DFT results

Ca2AsI (R-3m) was studied in PBE, where its cell volume per atom equals 31 Å³/atom. In the lab, Ca2AsI (R-3m) shows a volume of 31.10 Å³/atom (diffraction).
Within r²SCAN, MgNiP (Pnma) (no spin) is found to have a cell volume per atom of 13 Å³/atom.
Within r2SCAN+rVV10, Sn3Ge2Br8 (P3m1) is found to have a heat of formation of -0.7 eV atom⁻¹.
LiUSb2 (P4/nmm) was studied in r2SCAN+rVV10, where its maximum local magnetic moment equals 2.60 μ_B and its unsigned degree of spin polarisation at EF equals 76 %.
Rb2NbSCl5 (Cm) was studied in r2SCANh, where its calculated energy gap equals 3.0 eV.
Within r²SCAN, Na3Co2AlO6 (C2/m) is found to have a heat of formation of -2.0 eV atom⁻¹.
Within r²SCAN, LuIr3B (Pm-3m) is found to have a cell volume per atom of 14 Å³/atom.
Within r2SCAN+rVV10, Tl2PbTe2 (R-3m) is found to have a magnetization M of 0.0 μB/atom.
Within r²SCAN, ordered K0.5Na0.5CrTe2 (Imma) is found to have a cell volume per atom of 28 Å³/atom.
Within r2SCANh, NaLiCdSe2 (P3m1) is found to have a heat of formation of -1.2 eV atom⁻¹.
Within r²SCAN, Na2BiRuO6 (R-3) is found to have a heat of formation of -1.3 eV atom⁻¹.
Cr2TaWO8 (Cmmm) was studied in r²SCAN, where its cell volume per atom equals 11 Å³/atom.
Within r²SCAN, monoclinic lithium carbonate is found to have a cell volume per atom of 10 Å³/atom. As measured, it has a volume of 9.74 Å³/atom (diffraction).
Within r2SCAN+U, TlFeO2 (I-42d) is found to have a maximum local magnetic moment of 3.68 μ_B, a magnetization of 0.00 T and an energetic preference for ferromagnetism over the lowest-lying alternative ordering of -323 meV per magnetic atom.
K2TiTeO6 (P4mm) was studied in HSE06, where its cell volume per atom equals 12 Å³/atom.
TaOI2 (C2/m) was studied in HSE06, where its calculated energy gap equals 1.7 eV.